Computed values

In experiments on Mo (Im-3m), the volume is 15.59 Å³/atom (diffraction). With rev-vdW-DF2, we obtain for Mo (Im-3m) a volume of 16 Å³/atom.
With rev-vdW-DF2, we obtain for cubic Nb₄C₃ (Pm3̄m) (remark: has imaginary modes) a volume of 13 Å³/atom.
Measurements on Cu (Fm-3m) find a volume of 11.58 Å³/atom (diffraction). Calculations on cubic Cu (Fm3̄m) with GGA-PBEsol yield a volume of 11 Å³/atom.
Experimentally, VB2 (P6/mmm) has a volume of 7.82 Å³/atom (diffraction). Calculations on AlB2-type VB2 (P6/mmm) with rev-vdW-DF2 yield a volume of 8 Å³/atom.
Measurements on Al2O3 (R-3c) find a volume of 8.47 Å³/atom (diffraction). Calculations on alpha-Al2O3 (R-3c) with rev-vdW-DF2 yield a volume of 9 Å³/atom.
Calculations on hexagonal Al₃Zr₄ (P6/mmm) with rev-vdW-DF2 yield a volume of 20 Å³/atom.
With rev-vdW-DF2, we obtain for A15 AlNb₃ (Pm3̄n) a volume of 17 Å³/atom.